Computed values

cubic Ba2NiWO6 (Fm-3m, #225); LDA; net magnetization 0.20 μ_B/atom
hexagonal TaReS4 (P-6m2, #187); PW91; net magnetization 0.05 μ_B/atom
CuAu-I-type PtMn, +3% shear strain between [100] and [001]; LDA; net magnetization 0.00 μ_B/atom
orthorhombic NbVO4 (Cmmm, #65), +2.25% uniaxial strain along [001]; PBEsol; net magnetization 0.31 μ_B/atom
tetragonal CrNbS2O10 (P4, #75), +3% uniaxial strain along [100]; PBE; net magnetization 0.19 μ_B/atom
cubic Co2RuSi (Fm-3m, #225); LDA (remark: doubtful); net magnetization 0.75 μ_B/atom
CoNiF4 (P21/c); PBEsol; net magnetization 0.00 μ_B/atom
cubic MnGa4 (Im-3m, #229), +3% uniaxial strain along [111]; PBEsol; net magnetization 0.00 μ_B/atom
tetragonal Sr2FeNiO6 (P4/mmm, #123); rSCAN (remark: doubtful); net magnetization 0.44 μ_B/atom; vs experimental value: SrFe0.5Ni0.5O3 (alloy, Pm-3m): saturation moment per atom 0.36 μB (5 K, SQUID magnetometry)
hexagonal MnTe (P6_3/mmc, #194), +1.5% shear strain between [0001] and [1-100]; LDA (VWN); net magnetization 0.00 μ_B/atom
orthorhombic Ba4Mg3Fe2As6 (Cmcm, #63); PBE; net magnetization 0.01 μ_B/atom
Ni6MoO12 (R-3); r2SCAN; net magnetization 0.32 μ_B/atom
orthorhombic LaFeLu2O6 (Amm2, #38); PBE; net magnetization 0.50 μ_B/atom
rhombohedral K2NiTe2O6 (R-3m, #166); r2SCAN; net magnetization 0.00 μ_B/atom
tetragonal Ba2SbVO6 (P4/mmm, #123), spins ferromagnetic; PBE; net magnetization 0.14 μ_B/atom
TlNiO2F2 (P21/m); PBE+U; net magnetization 0.17 μ_B/atom